{"formula": "cubic NaAgO(110) surface", "sg": "F4̄3m", "case": "9.9 Å thick layer", "xc": "PBE", "work function [eV]": 3.42}
{"formula": "rhombohedral V₃BiSb", "sg": "R3̄m", "xc": "PET-MAD-S 1.6 (machine-learned potential)", "elastic constant C11 [GPa]": 193.4, "elastic constant C12 [GPa]": 103.6, "elastic constant C13 [GPa]": 54.90, "elastic constant C33 [GPa]": 176.5, "elastic constant C44 [GPa]": 13.26, "highest phonon frequency at q = 0 for the cell used in the calculation [1/cm]": 267.3}
{"formula": "Hf2ZrTiN4", "sg": "P2/m", "xc": "PW91", "near-Fermi-level density of states (DOS, window half-width ≈ 0.4 eV) [states/eV per atom]": 0.375}
{"formula": "tetragonal ZrTiO₄ (zirconium titanate)", "sg": "I4̄m2", "xc": "HSE03", "computed E_gap [eV]": 3.34, "experimental value": "ZrTiO4 (alloy, Pbcn): band gap = 3.65 eV (diffuse reflectance at room temperature)"}
{"formula": "β-Hg", "sg": "I4/mmm", "xc": "LDA", "near-Fermi-level density of states (DOS, window half-width ≈ 0.2 eV) [states/eV per atom]": 0.239, "average electron speed at the Fermi level [10⁵ m/s]": 11.56}
{"formula": "Al₄Te₂SeS", "case": "two-dimensional (2D) nanosheet", "xc": "PBE", "valence band maximum below the vacuum level [eV]": 5.71}
{"formula": "monoclinic Hf₃S₄Se₂", "sg": "Cm", "case": "two-dimensional (2D) nanosheet, 2-layer", "xc": "HSE06@PBE", "valence band maximum below the vacuum level [eV]": 6.33}
{"formula": "monoclinic CoNiB₂(100) surface", "sg": "P2₁/m", "case": "11.1 Å thick layer", "xc": "PBE", "remark": "doubtful: it includes the strain energy of another functional's geometry", "surface formation energy [J m⁻²]": 2.70}
{"formula": "In3AsSb2", "sg": "P3m1", "case": "neutral Sb-on-As antisite, 24-atom cell", "xc": "PBEsol", "average outward displacement of the defect's nearest neighbors [Å]": 0.120, "largest host-atom relaxation distance [Å]": 0.166}
{"formula": "pyrite-type silicon diphosphide", "xc": "optB86b-vdW", "near-Fermi-level density of states (DOS, window half-width ≈ 0.4 eV) [states/eV per atom]": 0.130}
{"formula": "tetragonal WGeSi(110) surface", "sg": "I4mm", "case": "11.6 Å thick layer", "xc": "SCAN", "remark": "doubtful: it includes the strain energy of another functional's geometry", "surface formation energy [J m⁻²]": 2.30}
{"formula": "Ga3PAsSb", "sg": "P3m1", "case": "(11-20) surface, 6.1 Å film", "xc": "PBEsol", "electron affinity (EA) [eV]": 4.84}